{"formula": "hcp Hf", "case": "(10-10) surface plane, 13.7 Å slab", "xc": "revPBE", "remark": "doubtful: it includes the strain energy of another functional's geometry", "surface energy [J/m²]": 1.79}
{"formula": "Hf3Zr2N5", "sg": "C2/m", "case": "V_N⁰ center (next to 3 Hf and 3 Zr), pure-element reservoirs, 30-atom supercell", "xc": "SevenNet-l3i5 (machine-learned potential)", "ΔE_f [eV]": 3.14}
{"formula": "H2Cd2O2BrCl", "sg": "P3m1", "case": "(11-20) surface, 9.2 Å film", "xc": "GGA-PBEsol", "calculated VBM–CBM gap [eV]": 2.61}
{"formula": "NdPt3", "sg": "Pm-3m", "case": "(111) surface plane, 4.7 Å slab", "xc": "MACE-MPA-0 (machine-learned potential)", "surface energy [J/m²]": 1.13}
{"formula": "Zn2Al3", "case": "(010) film, about 14 Å thick ({110} on the underlying cubic axes), with Ga for the outermost Al", "xc": "GGA-PBEsol", "vacuum work function [eV]": 4.24}
{"formula": "Ta2NbSi6", "sg": "C222", "case": "(001) surface plane, 6.6 Å slab", "xc": "RPBE", "vacuum work function [eV]": 3.90}
{"formula": "TaNb2N3", "sg": "Cm", "case": "(010) surface, 7.3 Å film", "xc": "GGA-PBE", "vacuum work function [eV]": 4.24}
{"formula": "InGa4AlSb6", "sg": "P3m1", "case": "Al_Ga⁰ center (site 3 of 4), pure-element reservoirs, 36-atom supercell", "xc": "GGA-PBE", "ΔE_f [eV]": 0.00}
{"formula": "rock-salt YN", "case": "(110) surface plane, 5.1 Å slab", "xc": "GGA-PBE", "vacuum work function [eV]": 2.82}
{"formula": "TaNbC2", "sg": "P-6m2", "case": "V_Ta⁰ center, pure-element reservoirs, 36-atom supercell", "xc": "PET-OMAD-S (machine-learned potential)", "ΔE_f [eV]": 4.88}
{"formula": "PtNi2", "sg": "Immm", "case": "(001) surface, 15.5 Å film", "xc": "GGA-PBE", "vacuum work function [eV]": 4.55}
{"formula": "ZnGa2O4 spinel", "case": "V_Zn⁰ center, 28-atom simulation cell", "xc": "GGA-PBEsol", "total spin moment m_s of the cell [Bohr magnetons]": 2, "highest spin magnetic moment among all atomic sites [Bohr magnetons]": 0.380}
{"formula": "rutile TiO2", "sg": "P42/mnm", "case": "(001) surface, 4.4 Å film", "xc": "PW91", "ionisation energy [eV]": 5.24, "experiment": "ionisation energy 7.36 eV (single crystal, (001) face, photoelectron spectroscopy)"}
{"formula": "SrSi2", "sg": "P4332", "case": "(001) surface, 8.2 Å film", "xc": "PET-MAD-S 1.6+D3(BJ) (machine-learned potential)", "surface energy [J/m²]": 0.99}
{"formula": "Ni2GeSi", "sg": "Pmn21", "case": "(100) surface plane, 5.1 Å slab", "xc": "LDA", "density of states N(E) averaged over approximately E_F ± 0.2 eV [states/eV per atom]": 0.437}
{"formula": "Pb2PF", "sg": "R-3m", "xc": "LDA", "remark": "doubtful: it includes the strain energy of another functional's geometry", "E_form [eV per atom]": -0.86}